alpha-quicksilver (101̄0) surface [R3̄m]
functional: r2SCAN+rVV10
work function Φ: 4.3 eV
experiment: Hg (solid, R-3m): work function 4.46 eV (polycrystal, 173 K, photoemission)

YNiGa₂ [Cmcm], compare: structure
functional: DFT-PBEsol
volume calculated with the PBEsol functional: 16.70 Å^3/atom
PBEsol formation energy: -0.704 eV per atom
experiment: volume 17.18 Å³/atom (diffraction)

Y2C3 [I-43d], (321) surface
functional: DFT (r2SCAN)
γ_surf: 1.3 J/m2

Ta₉Hg₃N₄ [P3̄1m]
functional: DFT (r2SCAN)
mass density: 15.85 g cm⁻³
E_coh per atom: 6.44 eV per atom
total DOS at the Fermi energy: 0.32 per eV per atom

Na2HgTe [Fm-3m]
functional: r2SCAN+rVV10
B0: 25 GPa

TaCo [Pm-3m]
functional: DFT (r2SCAN)
charge-current spin polarization Pj (majority spin positive): 3 %
ωp,min over all directions: 3.66 eV
largest principal value of the plasma frequency tensor: 3.66 eV
ρλ product: 19.9 10⁻¹⁶ Ω m²
best-axis resistivity scaling figure of merit ρ0 × λ: 19.9 10⁻¹⁶ Ω m²
resistivity scaling figure of merit ρ0 × λ (worst axis): 19.9 10⁻¹⁶ Ω m²

Sc₂TiGa [P3̄m1]
functional: DFT (r2SCAN)
remark: the magnetic order is undecided
max. atomic moment: 1.13 Bohr magnetons
μ0M: 0.14 T
abs(P(EF)): 32 %

Tl₃SbTe₃ [P2₁3]
functional: r2SCAN+rVV10
B0: 21 GPa

CO2 [Pnma]
functional: an optimally tuned hybrid (PBE-based)
calculated energy difference ΔEg between the smallest direct and fundamental band gaps using the optimally tuned (OT) hybrid: 0.00 eV
tuned short-range exact-exchange mixing parameter: 49.6 %
⟨r²⟩ − ⟨r⟩² of the Wannier function used for tuning: 2.02 Å²

Ca3Co2O6 [R-3c]
functional: DFT (r2SCAN)
ΔHf: -2.4 eV per atom

Ga2HfTeSe3 [P3m1]
functional: hybrid DFT (HSE06)
calculated bandgap: 0.6 eV

Ac₃Cu₄Si₄ [P4̄m2]
functional: DFT (r2SCAN)
mass density: 7.57 g cm⁻³
energy above the convex hull of competing phases: 7 meV atom⁻¹
E_coh per atom: 4.63 eV per atom
total DOS at the Fermi energy: 0.38 per eV per atom

Cu₂HgAl₂Te₅ [C222₁]
functional: r2SCAN+rVV10
volume per atom: 28 Å^3/atom

NaY₂S₃ [P3̄m1]
functional: DFT (r2SCAN)
mass density: 3.73 g cm⁻³
energy above the convex hull of competing phases: 11 meV atom⁻¹
E_coh per atom: 5.21 eV per atom
total DOS at the Fermi energy: 0.22 per eV per atom

RbSnGeSiP3 [I4/m]
functional: r2SCAN+rVV10
elongation of the crystal's equilibrium form: 1.81
flatness of the minimum-surface-energy crystal shape: 1
fractional area of the dominant set of symmetry-equivalent faces on the Wulff polyhedron: 66 %
mean surface energy of the equilibrium morphology: 0.38 J/m2
energy of formation of a 5 nm nanocrystal: -0.172 eV per atom
sphericity of the equilibrium crystal shape: 0.85

MnPd3 [P63/mmc], (10-10) surface
functional: DFT (r2SCAN)
γ_surf: 1.5 J/m2

Ba₄BiAuGa₆Se₁₀S₆ (0 1 0) surface [Pm]
functional: DFT (r2SCAN)
γ_surf: 0.3 J/m2

Mg₆Ni₁₃Rh₃Si₇ [R3m]
functional: DFT (r2SCAN)
B0: 167 GPa

Ta2NbCdP2S2 [Pmn21]
functional: DFT (r2SCAN)
mean surface energy of the equilibrium morphology: 0.60 J/m2
fractional area of the dominant set of symmetry-equivalent faces on the Wulff polyhedron: 72 %
flatness of the minimum-surface-energy crystal shape: 5.2
elongation of the crystal's equilibrium form: 1.03
sphericity of the equilibrium crystal shape: 0.61
energy of formation of a 5 nm nanocrystal: -0.858 eV per atom

TiW₂Au [P4/nmm]
functional: DFT (r2SCAN)
B0: 222 GPa

BeGaAl₂GeN₅ [Cmc2₁]
functional: HSE06 with spin-orbit coupling where it matters, at 300 K
electron density-of-states effective mass (HSE06): 0.31 m_e

Zr₆Os₄Hg₃ [I4/mmm]
functional: DFT (r2SCAN)
ΔHf: -0.4 eV per atom

BaCd₁₈Zn₁₇Se₃₆ [I4̄2m]
functional: r2SCANh
net magnetic moment μ: 0.0 Bohr magnetons per atom

PtCu₂Be₈Zn [R3m]
functional: DFT (r2SCAN)
ΔHf: -0.3 eV per atom

CeNbO4 [I41/amd]
functional: DFT (r2SCAN)
modulus of rigidity (G): 38 GPa
modulus of elasticity: 102 GPa

Sr₄LaSbTe₂Se₂ [R3m], Vac(Se) (q = 0) center, under selenium-rich conditions
functional: r2SCAN+rVV10
formation energy E_f: 5.2 eV

Mg₂Ge₃O₈ [P4₃32]
functional: DFT (r2SCAN)
calculated bandgap: 4.2 eV

ThTe₃ (thorium tritelluride) [Cmcm], (0 1 0) face
functional: r2SCAN+D4
γ_surf: 0.2 J/m2

V₇(BO₃)₈ [P1]
functional: r2SCAN+U
mass density: 3.84 g cm⁻³
energy above the convex hull of competing phases: 60 meV atom⁻¹

CsHf₁₀Te₄ [P4/mmm]
functional: r2SCAN+rVV10
modulus of rigidity (G): 30 GPa
modulus of elasticity: 76 GPa

Fe₃CrO₆ [I4̄m2]
functional: r2SCAN+U
B0: 163 GPa

Ba₂V₂Te₂O₁₁ (0 1 2) surface [P2₁/m]
functional: DFT (r2SCAN)
E_vac − E_VBM: 7.0 eV